DFT results

Compound & Symmetry & Case & Method & Remark & Mean atomic volume [Å^3/atom] & experiment \\
\hline
Cu₃TlS₆ & Cmmm, #65 & - & MS-B86bl & doubtful: it relaxed to a cell whose proportions differ from the given one's by over 8% & 19 & - \\
MgCo2Zn3Si2 & P3m1 & - & PET-OMat-S (machine-learned potential) & - & 14 & - \\
TiCo₃Ni₂ & Amm2, #38 & - & PET-OMat-S (machine-learned potential) & - & 11 & - \\
RuAl₅ & P3̄m1, #164 & - & MS0 & - & 16 & - \\
SnSSe & Pbcm, #57 & - & PET-OMat-S+D3(BJ) (machine-learned potential) & - & 30 & - \\
WMoIrRh & Pmmm & - & DFT (LDA) & - & 14 & - \\
ordered Cu₂Cd₀.₅Hg₀.₅Br₄ & Amm2, #38 & - & DFT-HSE06 & - & 29 & - \\
Rn & P63/mmc & - & BEEF-vdW & - & 80 & - \\
ordered Zr₀.₅Ti₀.₅Ir₃ & Fm3̄m, #225 & - & DFT-PBEsol & - & 15 & - \\
Hf3B4 & Immm & at 15 GPa & HSEsol & - & 11 & - \\
ordered Sr₂InAg₃Sn₁.₅Ge₂.₅ & Fmm2, #42 & - & DFT-r2SCAN & - & 24 & - \\
Sn₃ZnSe₄ & R3̄m, #166 & - & PET-MAD-S 1.6 (machine-learned potential) & - & 25 & - \\
RuGe₄ & P3₁21, #152 & - & DFT-r2SCAN & - & 17 & - \\
RbLa₂TlSe₄ & P6̄m2, #187 & - & DFT-PBEsol & - & 32 & - \\
C14H14N4O4 & P-1 & +1.5% biaxial strain in the (001) plane & rVV10 & - & 9 & unstrained C14H14N4O4 (P-1): volume = 9.93 Å³/atom (298 K, diffraction) \\
WNiP & P-62m & -2.4% uniaxial strain along [0001] & DFT-r2SCAN & - & 12 & - \\